First-principles data

MgZn3S3Se [P3m1]; PET-OMat-S (machine-learned potential); atomic volume: 22 Å³ per atom
MnFe2Si [Fm-3m]; SCAN; atomic volume: 11 Å³ per atom; vs experiment: volume = 10.92 Å³/atom (diffraction)
orthorhombic Zr3TiS8 [Pmm2]; PBEsol; atomic volume: 23 Å³ per atom
rhombohedral ScIn2GaO6 [R3], +3% biaxial strain in the (0001) plane; PBE; atomic volume: 12 Å³ per atom
orthorhombic KEuPd5Cu5 [Cmm2]; revPBE+U; atomic volume: 18 Å³ per atom
matlockite (PbFCl) [P4/nmm]; PET-MAD-S 1.6 (machine-learned potential); atomic volume: 21 Å³ per atom; vs experiment: volume = 20.32 Å³/atom (diffraction)
orthorhombic FeCo3 [Pmm2], -2% biaxial strain in the (010) plane; SevenNet-l3i5 (machine-learned potential); atomic volume: 11 Å³ per atom
rhombohedral Cd2SSe [R3m]; PBE; atomic volume: 28 Å³ per atom
trigonal TiO2 [P3121], +1% biaxial strain in the (0001) plane; GFN1-xTB (tight binding); atomic volume: 17 Å³ per atom; vs experiment: unstrained TiO2 (P42/mnm): volume = 10.40 Å³/atom (diffraction)
monoclinic InAlO3 [Cm]; MACE-MPA-0 (machine-learned potential); atomic volume: 12 Å³ per atom
tetragonal KAg2AsO4 [I-42m], -1.5% uniaxial strain along [110]; PBE; atomic volume: 16 Å³ per atom; vs experiment: unstrained KAg2AsO4 (I-42m): volume = 15.42 Å³/atom (293 K, diffraction)
orthorhombic W10GeSi5 [Fmm2], +3.6% uniaxial strain along [010]; PET-MAD-S 1.6 (machine-learned potential); atomic volume: 15 Å³ per atom